Computed values

[PBE] β-Si2Sr in I41/amd, biaxially strained by -0.75% in the (001) plane: volume = 23 Å³/atom; vs experiment: unstrained Si2Sr (I41/amd): volume 22.63 Å³/atom (diffraction)
[r2SCAN] CdHgSeTe in P3m1, -1% uniaxial strain along [0001]: volume = 32 Å³/atom
[r2SCAN+rVV10] trigonal AlAs2In2N in P3m1, under 4.5 GPa: volume = 21 Å³/atom
[PBEsol] orthorhombic GeSi4Sn in Imm2: volume = 23 Å³/atom
[PBE] tetragonal CdHg4Te5 in I-4m2: volume = 37 Å³/atom
[r2SCAN] tetragonal InSe in I4/mcm, under uniaxial strain of -2% in the [001] direction: volume = 28 Å³/atom
[rigid-ion Morse (force field)] orthorhombic O4SiZr in Pmn21: volume = 11 Å³/atom; vs experiment: O4SiZr (I41/amd): volume 10.99 Å³/atom (diffraction)
[SevenNet-l3i5 (machine-learned potential)] orthorhombic Al2TaTi in Amm2: volume = 17 Å³/atom
[PBE] tetragonal Fe in I4/mmm, under uniaxial strain of +1.2% in the [001] direction: volume = 11 Å³/atom; vs experiment: unstrained Fe (Im-3m): volume 11.76 Å³/atom (298 K, diffraction)
[PBEsol] HfNbC2 in P4/mmm, +4.5% biaxial strain in the (001) plane: volume = 12 Å³/atom
[SevenNet-0 (machine-learned potential)] tetragonal CrFeHgZn in P4mm (remark: not the ground state): volume = 15 Å³/atom
[PET-OMAD-S (machine-learned potential)] layered hexagonal AlN, under 10 GPa: volume = 9 Å³/atom; vs experiment: AlN (P63mc) at ambient pressure: volume 10.43 Å³/atom (diffraction)
[PBEsol] orthorhombic HfO6Si2 in C222, under 2 GPa: volume = 17 Å³/atom
[MACE-MPA-0 (machine-learned potential)] LuIn2GaO6 in R3: volume = 12 Å³/atom
[SevenNet-0 (machine-learned potential)] L10 GaTi in P4/mmm, biaxially strained by +0.8% in the (001) plane: volume = 16 Å³/atom
[PBEsol] trigonal C2GeSi2Sn in P3m1: volume = 15 Å³/atom